Simulation summary

MACE-MPA-0+D3(BJ) (machine-learned potential) run on MgZn₅O₆ in Cm finished: G_VRH = 39.86 GPa, Young's modulus E in the Hill approximation = 109.1 GPa
MACE-MPA-0 (machine-learned potential) run on MgLa₂GeO₆ in P4/mmm finished: G_VRH = 94.70 GPa, Young's modulus E in the Hill approximation = 238.9 GPa, elastic constant C11 = 298.1 GPa, elastic constant C12 = 90.29 GPa, elastic constant C13 = 103.4 GPa, elastic constant C33 = 314.0 GPa
PET-OMAD-S (machine-learned potential) run on Mg₄PI₅ in P-62m finished: G_VRH = 7.02 GPa, Young's modulus E in the Hill approximation = 19.16 GPa, elastic constant C11 = 29.04 GPa, elastic constant C12 = 25.55 GPa, elastic constant C13 = 12.37 GPa, elastic constant C33 = 55.45 GPa
MACE-MPA-0 (machine-learned potential) run on Sc₂Hf₃C₄B in R3m finished: G_VRH = 110.8 GPa, Young's modulus E in the Hill approximation = 277.5 GPa, elastic constant C11 = 352.5 GPa, elastic constant C12 = 116.3 GPa, elastic constant C13 = 118.2 GPa, elastic constant C33 = 276.1 GPa
PET-OMAD-S (machine-learned potential) run on CdHg₂S₃ in Cm finished: G_VRH = 14.97 GPa, Young's modulus E in the Hill approximation = 41.42 GPa
MACE-MPA-0 (machine-learned potential) run on Pb₃HfTi₂O₉ in Pm finished: G_VRH = 28.56 GPa, Young's modulus E in the Hill approximation = 73.76 GPa, Poisson's ratio (Voigt–Reuss–Hill average) = 0.291, polycrystalline longitudinal sound velocity = 3.481 km/s, transverse sound velocity v_t of the polycrystalline aggregate = 1.889 km/s, θ_D^el = 258.0 K
PET-OMat-S (machine-learned potential) run on L12 FePd3 in Pm-3m finished: G_VRH = 65.55 GPa, Young's modulus E in the Hill approximation = 170.9 GPa, elastic constant C11 = 196.6 GPa, elastic constant C12 = 119.5 GPa, elastic constant C44 = 93.59 GPa, Poisson's ratio (Voigt–Reuss–Hill average) = 0.304; vs measured: C11 = 206 GPa (L12 ordered (Cu3Au type), 80 K), C44 = 90 GPa (L12 ordered (Cu3Au type), 80 K)
SevenNet-l3i5 (machine-learned potential) run on AgCrZrSe₄ in P2/m finished: G_VRH = 12.67 GPa, Young's modulus E in the Hill approximation = 34.73 GPa, Poisson's ratio (Voigt–Reuss–Hill average) = 0.370, polycrystalline longitudinal sound velocity = 3.299 km/s, transverse sound velocity v_t of the polycrystalline aggregate = 1.497 km/s, θ_D^el = 174.7 K
PET-MAD-S 1.6 (machine-learned potential) run on HfNbMo₂ in P2/m finished: G_VRH = 60.58 GPa, Young's modulus E in the Hill approximation = 160.5 GPa, Poisson's ratio (Voigt–Reuss–Hill average) = 0.325, polycrystalline longitudinal sound velocity = 4.603 km/s, transverse sound velocity v_t of the polycrystalline aggregate = 2.346 km/s, θ_D^el = 301.6 K
PBE run on potassium fluoride in Fm-3m finished: G_VRH = 16.75 GPa, Young's modulus E in the Hill approximation = 42.25 GPa, elastic constant C11 = 60.47 GPa, elastic constant C12 = 14.07 GPa, elastic constant C44 = 13.43 GPa; vs measured: shear modulus = 16 GPa, Young's modulus = 41 GPa, C11 = 64.8 GPa (NaCl type, single crystal, 300 K, adiabatic), C12 = 14.6 GPa (NaCl type, single crystal, 298 K), C44 = 12.65 GPa (single crystal, 240 K)
SevenNet-l3i5 (machine-learned potential) run on Pb2ZrSnO6 in R3m finished: G_VRH = 48.93 GPa, Young's modulus E in the Hill approximation = 128.5 GPa, E − E(P4/mmm) = -40.22 meV atom⁻¹
PBEsol run on Ga₅AlAs₅Sb in P3m1 (remark: doubtful) finished: G_VRH = 28.14 GPa, Young's modulus E in the Hill approximation = 73.80 GPa, elastic constant C11 = 100.0 GPa, elastic constant C12 = 60.45 GPa, elastic constant C13 = 31.69 GPa, elastic constant C33 = 139.8 GPa